First-principles data

Formula & Symmetry & Method & Cell volume per atom [Å³ per atom] & experiment \\
\hline
HfB2O5 & P2_1/c & HSE & 8.5 & - \\
Ag2BeHfTe4 & P-42m & HSE & 31.5 & - \\
Ba2Al2SnGeN6 & P2_1 & HSE & 14.6 & - \\
Ba2Bi2O5 & P3_121 & r2SCAN+U & 18.6 & - \\
Sc8Ag4Ga3Sn & Pm-3m & GGA-PBEsol & 19.3 & - \\
BaSr2Ti2O7 & I4/mmm & r²SCAN & 13.3 & - \\
Li2CuAl & F-43m & r²SCAN & 13.6 & - \\
MgCdZn2Se4 & I-4 & r2SCAN+rVV10 & 24.7 & - \\
Ca2Fe2O5 & Cmc2_1 & r2SCAN+U & 11.6 & Ca2Fe2O5 (Pnma): volume = 12.46 Å³/atom (300 K, diffraction) \\
Be49C17N10 & F-43m & r2SCANh & 6.7 & - \\
MgHf3B8 & P6/mmm & r²SCAN & 9.8 & - \\
RaSm63 & Fm-3m & r²SCAN & 34.3 & - \\